DFT results

GaAl2Sb3 (space group P3m1), (11-20) surface, 8.8 Å film by LDA → ionisation energy 4.83 eV
Ba2PCl (space group R-3m), (11-20) surface, 9.2 Å film by SCAN → ionisation energy 3.03 eV
(110) B1 cesium iodide surface, 13.5 Å slab by PBE+D3(BJ) → ionisation energy 5.11 eV [measured: CsI (Pm-3m): ionisation energy 6.4 eV (photoemission threshold)]
Li2Ga2Se3S (space group Cm), (010) surface, 9.8 Å film by PBEsol → ionisation energy 5.46 eV
monoclinic ordered W0.5Mo0.5Se2 (space group C2/m), free-standing 2D crystal, 2L by PBE+D3(BJ) → ionisation energy 5.00 eV
1T-hafnium diselenide, free-standing 2D crystal, 1L by PBEsol → ionisation energy 5.58 eV
ScN (scandium nitride), (001)-oriented film, ~11 Å thick, outermost Sc replaced by Y by PBE → ionisation energy 2.27 eV
InSb (indium antimonide), (110) slab, 4.6 Å slab by PBEsol → ionisation energy 4.80 eV [measured: ionisation energy 4.77 eV (single crystal, (110) face, photoelectric threshold)]
alpha-tin selenide, free-standing 2D crystal, 4L by r2SCAN+rVV10 → ionisation energy 4.61 eV [measured: SnSe (orthorhombic (GeS-type, Pnma)): ionisation energy 4.92 eV ((100) face, XPS secondary cut-off)]
(010) monoclinic ordered Cd0.75Zn0.25Se surface (space group Cm), 10.5 Å slab by PBEsol → ionisation energy 5.75 eV
(001) scheelite-type calcium molybdate surface, 11.6 Å slab by MS2 → ionisation energy 7.65 eV
trigonal K2TiF6 (potassium hexafluorotitanate) (space group P-3m1), (10-10) slab, 19.8 Å slab by r2SCANh → ionisation energy 8.59 eV
(11-20) trigonal CrLiPBr surface (space group P3m1), 5.3 Å slab by HSEsol → ionisation energy 5.55 eV
(11-20) rhombohedral ordered Sc0.5Al0.5N surface (space group R-3m), 9.1 Å slab by rev-vdW-DF2 → ionisation energy 4.01 eV
(11-20) rhombohedral Ge2Si3C3Sn2 surface (space group R3m), 7.3 Å slab by PBE → ionisation energy 4.46 eV
MgLa2TiO6 (space group P21/c), (010) surface, 5.6 Å film by PBEsol → ionisation energy 5.25 eV